Computed values

r2SCAN run on ordered Al0.25In0.75P in P-43m, no. 215, -3% uniaxial deformation along [111], cell otherwise fixed (remark: without LO-TO splitting) finished: ω_max(Γ) = 422 cm-1
LAK run on Cu1 In1 Mg1 in F-43m, no. 216 finished: V/N = 21.1 A^3/atom
PBEsol run on Ca1 Li4 P2 in R-3m, no. 166 finished: CBM effective mass = 0.42 m0
PET-OMat-S (machine-learned potential) run on Ba2 Mg4 S1 Se5 in C2, no. 5 finished: V/N = 26.5 A^3/atom
PBEsol run on Be2 Cd1 Se4 Te2 Zn3 in P1, no. 1 finished: VRH shear modulus G = 28.86 GPa, E_Hill = 74.64 GPa, Voigt-Reuss-Hill Poisson ratio ν_VRH = 0.293, polycrystalline longitudinal sound velocity = 4.269 km/s, vt (polycrystal) = 2.309 km/s
PBEsol run on Pt2 Rh1 Y1 Zr2 in I4mm, no. 107 finished: formation energy = -0.93 eV per atom
MS-B86bl run on BaCaAu2Ag2 in P-3m1, at 8 GPa finished: mean density of states in a window of roughly ±0.2 eV centred on EF = 0.311 states/eV per atom
PBEsol run on Cu3AuI4 in P-43m finished: formation energy = -0.21 eV per atom
WC run on C1 Ca1 Ni1 in P42/mmc, no. 131 finished: V/N = 15.4 A^3/atom
MACE-MPA-0 (machine-learned potential) run on Ni2 Si2 Yb1 in I4/mmm, no. 139 (remark: without LO-TO splitting) finished: ω_max(Γ) = 341 cm-1
LDA run on O6 Pt1 Sr1 Te1 in P312, no. 149, biaxial ε∥ = -1.5%, (0001) plane finished: V/N = 13.4 A^3/atom
r2SCAN+rVV10 run on MnCuP4 in P2/m finished: mean density of states in a window of roughly ±0.2 eV centred on EF = 0.339 states/eV per atom
PBEsol run on Ag1 Zn1 Zr1 in P4/nmm, no. 129 finished: computed electronic band gap = 0.00 eV
r2SCAN run on HfZr2TiO8 in I-42m, +1% biaxial strain in the (001) plane finished: computed electronic band gap = 3.85 eV
PET-OMAD-S (machine-learned potential) run on Ti3Ga in Pm-3n finished: polycrystalline longitudinal sound velocity = 5.654 km/s, vt (polycrystal) = 3.031 km/s, θD from elastic constants = 403.4 K [measured: Ti3Ga (P63/mmc): Debye temperature = 430 K (polycrystal, calorimetric, specific heat)]
LDA run on YInCO in R-3m finished: CBM effective mass = 0.27 m0